{"formula": "ordered Sn0.5Ge0.5Te", "sg": "Cmcm", "xc": "mBEEF", "remark": "doubtful: it includes the strain energy of another functional's geometry", "energy relative to the composition-weighted average of GeTe and SnTe in their I4/mmm forms [meV/atom]": 15.48}
{"formula": "La2AgAuSi2", "sg": "C2/m", "xc": "HSE06", "DOS within ~0.4 eV of EF [states/eV per atom]": 0.377}
{"formula": "BiSbTe3", "sg": "P21/m", "xc": "r2SCAN+D3(BJ)", "atomic volume [A^3/atom]": 34}
{"formula": "ZrTi2V2N5", "sg": "I4/mmm", "case": "(110) surface, 8.5 Å film", "xc": "TM", "DOS within ~0.2 eV of EF [states/eV per atom]": 0.557}
{"formula": "ordered Ta0.5Nb1.5Ga", "sg": "Amm2", "xc": "PET-OMAD-S (machine-learned potential)", "E_form [eV per atom]": -0.2}
{"formula": "L12 Fe3Ge", "xc": "r2SCAN", "DOS within ~0.4 eV of EF [states/eV per atom]": 0.540, "spin polarization near the Fermi level [%]": -4.48, "largest atomic spin magnetic moment [μ_B]": 2.540, "expt.": "ordered moment = 2.2 μB (for Fe, by magnetisation measurements)"}
{"formula": "Zr3WN6", "sg": "Cmc21", "xc": "optB86b-vdW", "calculated largest eigenvalue gap in the neighborhood of the Fermi level [eV]": 1.557, "calculated electronic gap between occupied and empty levels [eV]": 1.557}
{"formula": "Gd2AgZn", "sg": "P4/mmm", "case": "(110) surface plane, 7.6 Å film", "xc": "PBEsol", "γ_surf [J m-2]": 1.1}